Calculated properties

With PBE, we obtain for Cu6SnPb (space group No. 25) (remark: doubtful: it includes the strain energy of another functional's geometry) a heat of formation of 0.1 eV/atom. Calculations on MoSeTe (space group Pm) with PBEsol (remark: doubtful: it includes the strain energy of another functional's geometry) yield a heat of formation of -0.4 eV/atom. Calculations on La2YLuO6 (space group No. 156) with WC (remark: doubtful: it includes the strain energy of another functional's geometry) yield a heat of formation of -3.5 eV/atom. Calculations on RhCuAl4 (space group No. 97) with r²SCAN (remark: doubtful: it includes the strain energy of another functional's geometry) yield a heat of formation of -0.4 eV/atom. With PBE, we obtain for SrCo2O3 (space group No. 65) a heat of formation of -1.4 eV/atom. Calculations on Cr6RuIrN2 (space group No. 123) with r²SCAN (remark: doubtful: it includes the strain energy of another functional's geometry) yield a heat of formation of -0.1 eV/atom. Calculations on W3HfSi5 (space group No. 8) with LDA yield a heat of formation of -0.3 eV/atom. With PBE, we obtain for C2Si3 (space group No. 160) a heat of formation of 0.0 eV/atom. With LDA, we obtain for Si5Ge3 (space group No. 215) a heat of formation of 0.0 eV/atom. With r²SCAN, we obtain for KSrNbTaO6 (space group No. 216) a heat of formation of -3.1 eV/atom. With r²SCAN, we obtain for GaAlN2 (space group No. 156) a heat of formation of -1.2 eV/atom. With PBE, we obtain for Cu2Te (space group No. 44) a heat of formation of 0.1 eV/atom. Measurements on Cu2Te (phase not stated) find a formation enthalpy of -41.8 kJ/mol (298.15 K). Calculations on Nb4VN5 (space group No. 166) with SCAN (remark: doubtful: it includes the strain energy of another functional's geometry) yield a heat of formation of -1.1 eV/atom. With MACE-MPA-0 (machine-learned potential), we obtain for ScCo3C (space group No. 221) a heat of formation of -0.3 eV/atom. Calculations on TaNbSe5 (space group No. 1) with r²SCAN yield a heat of formation of -0.6 eV/atom. Calculations on a 2D slab of NbMoSe2Te2 with PBEsol+SOC (remark: doubtful: it includes the strain energy of another functional's geometry) yield a heat of formation of -0.5 eV/atom. With PBE, we obtain for antiperovskite CdCNi3 (space group Pm-3m) a heat of formation of 0.0 eV/atom. Calculations on Sc2GaAlO6 (space group No. 187) with PW91 yield a heat of formation of -3.1 eV/atom. With LDA, we obtain for TaMo3N2 (space group No. 12) a heat of formation of -0.7 eV/atom. With SCAN, we obtain for BaSb2 (space group No. 11) (remark: doubtful: it includes the strain energy of another functional's geometry) a heat of formation of -0.8 eV/atom. With PBEsol, we obtain for SnPbSi6 (space group R3m) a heat of formation of 0.2 eV/atom. With r²SCAN, we obtain for Zn2SeTe (space group No. 160) a heat of formation of -0.7 eV/atom. With PBE+D3(BJ), we obtain for ZrTe2 (space group No. 36) a heat of formation of -0.9 eV/atom. When ZrTe2 (P-3m1) is measured, the formation enthalpy is -294.1 kJ/mol, or -1.016 eV/atom (powder, 298.15 K, fluorine combustion calorimetry). Calculations on HfVSi2 (space group No. 31) with rSCAN (remark: doubtful: it includes the strain energy of another functional's geometry) yield a heat of formation of -0.6 eV/atom. With PET-OMat-S (machine-learned potential), we obtain for Ti3C2Ge MAX phase a heat of formation of -0.9 eV/atom. With PET-MAD-S 1.6 (machine-learned potential), we obtain for Ta3WHfC5 (space group No. 44) a heat of formation of -0.6 eV/atom. With LDA, we obtain for HfZrS4 (space group No. 88) (remark: doubtful: it includes the strain energy of another functional's geometry) a heat of formation of -1.5 eV/atom. Calculations on W6PtAl (space group No. 200) with PBEsol yield a heat of formation of -0.1 eV/atom. Calculations on TiTaRuPt (space group No. 47) with PBEsol yield a heat of formation of -0.6 eV/atom. Calculations on TiCrO3 (space group No. 155) with PBE yield a heat of formation of -2.4 eV/atom. Calculations on Ti4O7Te (space group Pmm2) with MACE-MPA-0 (machine-learned potential) yield a heat of formation of -2.8 eV/atom. Calculations on In5AlSbPAs4 (space group No. 6) with LDA (remark: doubtful: it includes the strain energy of another functional's geometry) yield a heat of formation of -0.2 eV/atom.